Calculated properties

Calculations on Cu2Sb-type Fe2As with r2SCAN meta-GGA yield a volume of 13.0 Å³/atom. When Fe2As (P4/nmm) is measured, the volume is 13.10 Å³/atom (diffraction).
With r²SCAN+rVV10, we obtain for Rb2I3Br3 in #31 a volume of 37.8 Å³/atom.
Calculations on SiCl3 in #12 with r²SCAN+D4 yield a volume of 29.1 Å³/atom.
With r²SCAN+rVV10, we obtain for HfZrO2S2 in R-3m a volume of 16.6 Å³/atom.
Calculations on Cs2Pb3S4 in #72 with DFT (PBE) yield a volume of 38.7 Å³/atom.
Calculations on KCu2TaS4 in #40 with r2SCAN meta-GGA yield a volume of 23.7 Å³/atom.
With r2SCAN meta-GGA, we obtain for Th3NiPd2 in #63 a volume of 23.6 Å³/atom.
With r²SCAN+D4, we obtain for TaTeSe in #164 a volume of 25.5 Å³/atom.
With r2SCAN meta-GGA, we obtain for ThP2 in #129 a volume of 22.0 Å³/atom.
With r2SCAN meta-GGA, we obtain for BaNiSiP2 in #119 a volume of 18.7 Å³/atom.
With r²SCAN+D4, we obtain for Bi2O2Te in #139 a volume of 20.1 Å³/atom.
Calculations on SmCrO3 in #74 with DFT (PBE) yield a volume of 11.4 Å³/atom. In experiments on SmCrO3 (Pm-3m), the volume is 11.50 Å³/atom (diffraction).